Computed values

## RaSn2O5 (P21/c)
HSE06 results
heat of formation: -1.97 eV atom⁻¹

## Pt15TcS16 (C2/m)
r2SCAN results
remark: the magnetic order is undecided
magnetic moment per atom: 0.09 μ_B/atom

## NaGaTi2O6 (Cmcm)
r2SCAN+rVV10 results
G: 41 GPa
elastic modulus (E): 105 GPa

## Ba4Mn4SiO3(PO4)(P2O7)3 (P1)
r2SCAN+U results
remark: the magnetic order is undecided
magnetic moment per atom: 0.20 μ_B/atom

## CrTaO4 (I41md)
r2SCAN+rVV10 results
calculated VBM–CBM gap: 2.20 eV
measured: CrTaO4 (alloy, P42/mnm): band gap = 2.82 eV (UV-vis diffuse reflectance)

## LiCu5Mg3Zn4Al4Se16 (P1)
r2SCAN results
r2SCAN-calculated ε_inf: 6.31

## Lu2VN2S2 (I41/acd), face: (0 0 1)
r2SCAN results
area fraction of {001} facets in the Wulff shape: 66 %

## Y5Al3C4 (P4/mbm)
r2SCAN results
magnetic moment per atom: 0.00 μ_B/atom

## NiPd5 (P4/mmm)
r2SCAN results
maximum local moment m_max: 1.12 μ_B
saturation magnetic polarisation J_s: 0.37 T
abs((N_↑ − N_↓)/(N_↑ + N_↓)) at E_F: 66 %
ferromagnetic stabilization energy relative to the lowest competing magnetic order: 12 meV per magnetic atom

## La2LuGa4AlO12 (Ibca)
r2SCAN results
B_0: 167 GPa

## PdB (Cmcm), (010) surface, slab: large
r2SCAN results
CO adsorption energy (r2SCAN): -0.84 eV

## KNaTe (Pnma)
r2SCAN+rVV10 results
B_0: 20 GPa

## Mg2SiO4 (Cmc21)
r2SCAN results
heat of formation: -2.87 eV atom⁻¹
measured: Mg2SiO4 (forsterite, Pnma): formation enthalpy = -2176.9 kJ/mol, or -3.2232 eV/atom (298 K)

## Ca4SiTe2 (Cc)
r2SCAN results
mass per unit volume: 3.60 g/cm³
energy above the convex hull of competing phases: 56 meV per atom
cohesive energy: 3.78 eV atom⁻¹

## Ti4Ta2Sn3C4 (P-6m2), (0001) slab, slab: large
r2SCAN results
energy of hydrogen adsorption with the regularized-restored SCAN (r²SCAN) functional: 0.06 eV
energy of oxygen adsorption with the regularized-restored SCAN (r²SCAN) functional: 1.09 eV
E_ads(H) − E_ads(O) (r2SCAN): -1.03 eV

## Nb2TeBr3 (P-1)
r2SCAN+D4 results
B_0: 29 GPa